Calculated properties

Within LDA+SOC, ordered TiS1.5Te0.5 in No. 156 is found to have a V/N of 19.2 A^3/atom.
Within SevenNet-l3i5 (machine-learned potential), Ti3Cu2In3 in P-62m (-0.8% biaxial strain in the (0001) plane) is found to have a V/N of 17.7 A^3/atom.
Within SCAN, Ge7Si5 in No. 6 is found to have a V/N of 21.6 A^3/atom.
Within r2SCAN, Ga2BPAs2 in Imm2 (+3% biaxial strain in the (001) plane) is found to have a V/N of 19.3 A^3/atom.
Within r2SCAN, MnFeGe in No. 59 ((001) biaxial strain, ε = +0.8%) is found to have a V/N of 13.5 A^3/atom.
Within PBEsol, Cs2KRbTe6 in No. 8 is found to have a V/N of 40.3 A^3/atom.
ordered Si1.5Ge0.5C in No. 8 ((001) biaxial strain, ε = -0.75%) was studied in SevenNet-l3i5 (machine-learned potential), where its V/N equals 13.5 A^3/atom.
Within EAM (force field), Pt5Pd in No. 123 is found to have a V/N of 15.0 A^3/atom.
Within rev-vdW-DF2, ordered WS0.75Se1.25 in No. 6 ((001) biaxial strain, ε = -0.8%) is found to have a V/N of 19.4 A^3/atom.
Within r2SCAN, Ti4Al3 in P6/mmm is found to have a V/N of 16.2 A^3/atom.
Cu5Sn4 in No. 139 was studied in PET-MAD-S 1.6 (machine-learned potential), where its V/N equals 17.5 A^3/atom.
Within PET-OMat-S (machine-learned potential), Ni5Cu7 in No. 156 is found to have a V/N of 11.3 A^3/atom.
Nb2Ni7 in No. 12 was studied in PBEsol, where its V/N equals 11.7 A^3/atom.
Within r2SCAN, Ag2ZnSiSe2Te2 in No. 5 (+2% uniaxial strain parallel to [100]) is found to have a V/N of 27.0 A^3/atom.
BaFeCoP2O8 in R3 was studied in CHGNet 0.3.0 (machine-learned potential), where its V/N equals 12.8 A^3/atom.
In2Ga2P3Sb in No. 8 ((010) biaxial strain, ε = +3%) was studied in MACE-MPA-0 (machine-learned potential), where its V/N equals 26.9 A^3/atom.
Within BEEF-vdW, Nb in Im-3m is found to have a V/N of 18.2 A^3/atom. In the lab, it shows a volume of 17.98 Å³/atom (diffraction).
SnVMoS6 in No. 156 (at a pressure of 1 GPa) was studied in r²SCAN+rVV10, where its V/N equals 19.0 A^3/atom.
Ta4NbMo in Amm2 was studied in MACE-MPA-0 (machine-learned potential), where its V/N equals 17.8 A^3/atom.
Mg2CdGeS4 in Cm (+3% biaxial strain in the (001) plane) was studied in r²SCAN+rVV10, where its V/N equals 19.7 A^3/atom.
MgIrZn2O6 in No. 146 was studied in MACE-MPA-0 (machine-learned potential), where its V/N equals 10.9 A^3/atom.
Within r2SCAN, V3CP in Cmcm (+0.5% biaxial strain in the (001) plane) is found to have a V/N of 11.3 A^3/atom.
Co2Ni3Al3 in No. 38 (at a pressure of 10 GPa) was studied in PBEsol, where its V/N equals 10.7 A^3/atom.
Within EAM (force field), Co3Pd4Ni in No. 25 (-1% uniaxial strain parallel to [010]) is found to have a V/N of 13.1 A^3/atom.
ZrAlNi6 in No. 123 was studied in r²SCAN+rVV10, where its V/N equals 11.8 A^3/atom.
seifertite (SiO2) was studied in r2SCAN, where its V/N equals 7.7 A^3/atom. Measurements on SiO2 (P3221) find a volume of 12.54 Å³/atom (diffraction).
Within r2SCAN, SnCd2S2Se in No. 107 ((110) biaxial strain, ε = +0.75%) is found to have a V/N of 22.9 A^3/atom.
LaTiO3 in No. 74 was studied in MACE-MPA-0 (machine-learned potential), where its V/N equals 12.5 A^3/atom. In the lab, LaTiO3 (Pm-3m) shows a volume of 12.05 Å³/atom (diffraction).
Within r2SCAN, FeCuSi in No. 63 is found to have a V/N of 11.6 A^3/atom.
InTi2C in R-3m was studied in PBEsol, where its V/N equals 14.7 A^3/atom.
Within r²SCAN+D3(BJ)-ATM, C13H10N4O5 in No. 5 (at a pressure of 1 GPa) is found to have a V/N of 9.1 A^3/atom. Experimentally, C13H10N4O5 (C2) at ambient pressure has a volume of 9.89 Å³/atom (120 K, diffraction).
InGeP in No. 160 was studied in PET-OMat-S (machine-learned potential), where its V/N equals 23.8 A^3/atom.